Q: What does PBE+D3(BJ) give for trigonal VSeTe (space group P3m1, trigonal) (at the lattice parameters of NbSeTe)?
A: The density of states within about 0.4 eV of the Fermi level is 0.567 states/eV per atom, the spin polarisation near the Fermi level is -16.21 % and the largest spin moment on one atom is 0.896 μB.

Q: What does PBE+D3(BJ) give for Cd2AsBr (space group R3m) (remark: doubtful: the cell is unstable against strain in DFT)?
A: The elastic constant C11 is 48.34 GPa, the elastic constant C12 is 53.25 GPa, the elastic constant C13 is 12.68 GPa, the elastic constant C33 is 34.06 GPa and the elastic constant C44 is 4.02 GPa.

Task: estimate the DFT-PBEsol result for rutile GeO2 ([110], [001] shear strain component = +3.38%).
Answer: lowest optical phonon at the zone centre (negative if imaginary) 148.2 cm⁻¹

Q: What does DFT-r2SCAN give for tetragonal CaMgHf2P4 (space group P4/mmm, tetragonal)?
A: The elastic constant C33 is 253.9 GPa, the elastic constant C44 is 54.85 GPa, the Poisson's ratio (Hill average) is 0.233, the longitudinal speed of sound in a polycrystal is 5.741 km/s, the transverse speed of sound in a polycrystal is 3.388 km/s and the elastic Debye temperature is 416.5 K.

Task: estimate the DFT-PBEsol result for monoclinic ordered Hf0.25Zr0.25Ti0.5Si (space group Pm, monoclinic) (+3% biaxial strain parallel to (010)).
Answer: computed band gap 0.00 eV

Q: What does DFT-PBE give for Cu4In3Sn (space group Pmm2) (+2% uniaxial strain along [100], other dimensions held)?
A: The mean distance to the nearest neighbour is 2.662 Å, the shortest distance from Sn to its first shell of neighbours is 2.777 Å and the longest distance from Sn to its first shell of neighbours is 2.843 Å.

Q: What does PBE+U give for trigonal Na2V2B2O7 (space group P-31c, trigonal)?
A: The largest spin moment on one atom is 1.860 μB.

Task: estimate the DFT (LDA) result for monoclinic ordered NbW0.5Mo0.5S4 (space group Cm, monoclinic).
Answer: volume 17.6 Å³/atom

Task: estimate the DFT-PBE result for trigonal CuCo (space group P-3m1, trigonal) (at the lattice parameters of RhCo).
Answer: mean distance to the nearest neighbour 2.546 Å and mean distance from the Cu site to its 12 nearest neighbours 2.651 Å

Task: estimate the DFT (LDA) result for YMg2 (space group P63/mmc).
Answer: volume 24.3 Å³/atom
When it is measured, the volume is 25.47 Å³/atom (diffraction).

Q: What does CHGNet 0.3.0 (machine-learned potential) give for rhombohedral Al2NP (space group R3m, rhombohedral) (+1.5% biaxial strain parallel to (0001)) (remark: doubtful: it relaxed to a cell whose proportions differ from the given one's by over 8%)?
A: The energy relative to the unstrained cell is 3.165 meV/atom and the mean in-plane stress, positive in tension is 1.985 GPa.

Q: What does PET-OMAD-S (machine-learned potential) give for Li3SbO4 (space group Pmn21) (remark: without LO-TO splitting)?
A: The highest zone-center phonon frequency is 722 cm-1.

Task: estimate the DFT-PBEsol result for orthorhombic GeSi2O6 (space group C222, orthorhombic) (uniaxial [001] strain of -1.5%).
Answer: computed smallest direct gap 4.425 eV

Task: estimate the DFT-PBE result for hexagonal Lu3Fe6Ni2Ga (space group P6_3/mmc, hexagonal).
Answer: largest spin moment on one atom 2.080 μB

Q: What does GFN1-xTB (tight binding) give for GaP (space group P-6m2) (at 1.5 GPa)?
A: The volume is 27.1 Å³/atom.
Experimentally, GaP (F-43m) at ambient pressure has a volume of 20.24 Å³/atom (diffraction).

Q: What does vdW-DF-C09 give for Si3C (space group P3m1)?
A: The volume is 14.8 Å³/atom.

Q: What does DFT-r2SCAN give for TaNbP2 (space group Imm2) (-2.4% biaxial strain in the (010) plane) (remark: without LO-TO splitting)?
A: The highest zone-center phonon frequency is 415 cm-1.

Task: estimate the PET-OMAD-S (machine-learned potential) result for VW2N3 (space group R32) (R32 order with 58% unlike pairs).
Answer: elastic constant C44 149.1 GPa, highest zone-centre vibration of the computed cell 597.6 cm⁻¹ and energy relative to the R32 order with 67% unlike pairs 7.619 meV/atom

Q: What does PBE0@PBE give for orthorhombic BaSnZr2O6 (space group Pmm2, orthorhombic) (-0.5% biaxial strain parallel to (001))?
A: The computed band gap is 4.87 eV.

Q: What does HSE06@PBE give for monoclinic Pb2SeSO6 (space group Pm, monoclinic)?
A: The computed smallest direct gap is 4.097 eV.

Q: What does DFT-PBE give for hexagonal ordered CrP0.5As0.5 (space group P-6m2, hexagonal) (P = 3 GPa)?
A: The change in volume is -2.783 %.

Q: What does DFT-r2SCAN give for NbReS3Te (space group P3m1) (remark: doubtful: it includes the strain energy of another functional's geometry)?
A: The formation energy is -0.66 eV/atom.

Task: estimate the MACE-MPA-0 (machine-learned potential) result for wurtzite InN (-0.75% biaxial strain parallel to (11-20)).
Answer: energy relative to the unstrained cell 1.076 meV/atom and mean in-plane stress, positive in tension -1.420 GPa

Task: estimate the DFT-PBE result for monoclinic Zn2GaSc3O8 (space group Cm, monoclinic) (at the lattice parameters of Zn2GaAl3O8) (remark: doubtful).
Answer: hole mass (harmonic mean over directions) 1.245 m_e